MS-B86bl run on Zr2WAu (Fm-3m, #225) finished: cell volume per atom = 18.9 A^3/atom
PBEsol run on In2AlGaN3As (Cm, #8) finished: cell volume per atom = 15.7 A^3/atom
MS0 run on Rb2LiIrO6 (Fm-3m, #225) finished: cell volume per atom = 14.0 A^3/atom
PBEsol run on Nb (niobium metal) (Fd-3m, #227) finished: cell volume per atom = 18.3 A^3/atom [expt.: Nb (Im-3m): volume = 18.56 Å³/atom (diffraction)]
r²SCAN+D3(BJ) run on ZrSn2S3Se3 (P3m1, #156) finished: cell volume per atom = 24.4 A^3/atom
LDA run on Al2Ga2N3P (Cm, #8) finished: cell volume per atom = 12.6 A^3/atom
vdW-DF2 run on Mg2LaZn2 (I4/mmm) finished: cell volume per atom = 23.8 A^3/atom
PBEsol run on Sr3TiAl2O9 (P-3m1, #164) finished: cell volume per atom = 11.2 A^3/atom